First-principles data

At the MACE-MPA-0+D3(BJ) (machine-learned potential) level, tricalcium aluminate (I4/mmm, no. 139) shows a volume per atom of 11.6 Å³ per atom. In experiments on Ca3Al2O6 (Pm-3m), the volume is 13.43 Å³/atom (diffraction).
At the CHGNet 0.3.0 (machine-learned potential) level, CoCeGeH (P4/nmm, no. 129) (-1.6% (110) biaxial strain) (remark: doubtful: it relaxed to a cell whose proportions differ from the given one's by over 8%) shows a volume per atom of 14.3 Å³ per atom. When unstrained CoCeGeH (P4/nmm) is measured, the volume is 15.78 Å³/atom (diffraction).